1. tetragonal DyCuOSe [P4/nmm]: r2SCAN mean atomic volume 16.3 Å^3/atom
2. Zn2Ta2O7 [C2], no spin: r2SCANh mean atomic volume 12.7 Å^3/atom
3. triclinic PdZn7Ge8As12P4 [P1]: r2SCAN mean atomic volume 21.8 Å^3/atom
4. Ba2SnS4 [P21/c]: r2SCAN+rVV10 mean atomic volume 28.7 Å^3/atom [observed: Ba2SnS4 (Pna21): volume = 29.54 Å³/atom (diffraction)]
5. monoclinic LaNiN3 [C2/m]: r2SCAN mean atomic volume 16.0 Å^3/atom
6. triclinic RbK15Bi8Cl40 [P1]: HSEsol mean atomic volume 27.1 Å^3/atom
7. tetragonal Ti2NbPd [P4/mmm]: r2SCAN mean atomic volume 16.4 Å^3/atom
8. orthorhombic KAg5Cd7 [Imm2]: r2SCAN mean atomic volume 21.2 Å^3/atom
9. rhombohedral ordered Mg0.5Cd0.5O [R-3m]: HSE06 mean atomic volume 11.2 Å^3/atom
10. beta-indium(II) selenide [P63/mmc]: r2SCAN+rVV10 mean atomic volume 29.6 Å^3/atom
11. ErHgIn2 [Cmcm]: r2SCAN+rVV10 mean atomic volume 23.2 Å^3/atom
12. MoSi2-type TaNi2: r2SCAN+rVV10 mean atomic volume 12.8 Å^3/atom [observed: volume = 13.11 Å³/atom (diffraction)]
13. monoclinic Cu4GaAl3(SO4)8 [C2/m]: r2SCANh mean atomic volume 12.5 Å^3/atom
14. Ca4Zr3NbV8O32 [I-42m]: r2SCAN mean atomic volume 12.5 Å^3/atom
15. triclinic Mg8Cd7ZnTe4Se12 [P1]: HSEsol mean atomic volume 28.0 Å^3/atom
16. Sr2ZnSi2O7 [P-421m]: r2SCAN mean atomic volume 13.8 Å^3/atom
17. monoclinic Cu12PtO4(PO4)3 [Cm]: r2SCAN mean atomic volume 11.7 Å^3/atom
18. D019 Ti3Ga: r2SCAN mean atomic volume 16.2 Å^3/atom [observed: volume = 16.54 Å³/atom (diffraction)]
19. monoclinic samarium orthotantalate (SmTaO4) [C2/c]: HSE06 mean atomic volume 12.8 Å^3/atom
20. monoclinic Ca4Fe3CrO10 [P21/c]: r2SCAN+U mean atomic volume 12.3 Å^3/atom
21. FeCu47Sn16 [Cm]: r2SCAN mean atomic volume 14.1 Å^3/atom
22. orthorhombic lithium cadmium vanadate (LiCdVO4) [Cmcm]: r2SCAN+U mean atomic volume 12.3 Å^3/atom
23. CaMg3O4 [Cmmm]: r2SCAN0 mean atomic volume 10.3 Å^3/atom
24. hexagonal DyHg3 [P63/mmc]: r2SCAN mean atomic volume 23.2 Å^3/atom
25. triclinic Hf12TiN7F [P1], spin-restricted: r2SCAN mean atomic volume 14.3 Å^3/atom
26. orthorhombic Y4Sb3Se [Cmmm]: r2SCAN+rVV10 mean atomic volume 28.1 Å^3/atom
27. hexagonal LuWN2 [P63/mmc]: r2SCAN mean atomic volume 11.2 Å^3/atom
28. CdGa4Sb4Se [Imm2]: r2SCAN mean atomic volume 28.8 Å^3/atom
29. hexagonal Hf2AgN [P63/mmc]: r2SCAN mean atomic volume 16.1 Å^3/atom
30. cubic NaAu3Ge [Pa-3]: r2SCAN mean atomic volume 18.8 Å^3/atom [observed: volume = 18.35 Å³/atom (diffraction)]
31. Cu8Ti15SiO40 [P1]: HSE06 mean atomic volume 10.4 Å^3/atom
32. monoclinic Cs4Fe2O5 [C2/c]: r2SCAN+U mean atomic volume 22.6 Å^3/atom